Calculated properties

formula & space group & case & lab value & theory & result \\
\hline
Ca3Ga2N4 & C2/c, monoclinic & - & - & r2SCAN meta-GGA & magnetic moment 0.00 μ_B/atom \\
KNiO2 & C2/m & - & - & r2SCAN+U & magnetic moment 0.00 μ_B/atom \\
elpasolite Cs2NaLuCl6 & Fm-3m & start: HSE06 & - & GW (G0W0@HSE06) & computed band gap 8.77 eV \\
CeNiSn & F-43m, cubic & - & - & DFT (PBE) & crystal density 7.72 g/cm³; cohesive energy 4.73 eV atom⁻¹ \\
ThGeO4 & I41/amd & - & - & DFT (PBE) & magnetic moment 0.00 μ_B/atom \\
CuI & Pa-3 & - & CuI (F-43m): volume = 27.74 Å³/atom (diffraction) & r2SCAN+rVV10 & atomic volume 24.6 Å^3/atom \\
ZnMn4S5 & I-4, tetragonal & - & - & r2SCAN+rVV10 & crystal density 3.57 g/cm³; energy above the lowest-energy combination of other phases 10 meV per atom; cohesive energy 4.16 eV atom⁻¹ \\
Co3Rh4Ga & Im-3m, cubic & - & - & r2SCAN meta-GGA & atomic volume 13.2 Å^3/atom \\